Computed values

Formula  Space group  System  Theory  Cell volume per atom [A^3/atom]  measured
zincblende InSb  F-43m  ε_[001] = +1.2%, uniaxial  DFT (PBEsol)  34.8  unstrained InSb (F-43m): volume = 33.85 Å³/atom (diffraction)
HfTiPtS6  P3m1  -  r2SCAN+rVV10  20.3  -
K2Li3I5  C2/m  -  r2SCAN meta-GGA  34.9  -
PdNiIn2  Fm-3m  -  SCAN  16.2  -
Sc2NbVO7  Cm  -  r2SCAN meta-GGA  13.5  -
VPd2  Immm  ε_[001] = -2.4%, uniaxial  PET-MAD-S 1.6 (machine-learned potential)  13.9  unstrained VPd2 (Immm): volume = 14.18 Å³/atom (diffraction)
C3Si7  Imm2  -  DFT (PBEsol)  14.2  -
Ag4ICl3  Pm-3m  -  vdW-DF3-opt2  22.9  -
CsKNa2Te2  P4mm  -  PET-OMAD-S+D3(BJ) (machine-learned potential)  34.3  -
LiFe2Si  Fm-3m  -  MACE-MPA-0 (machine-learned potential)  10.8  -
InGaZnO4  R3m  -  r2SCAN meta-GGA  11.7  -
Zr3Rh  Pm-3n  -  AM05  19.2  -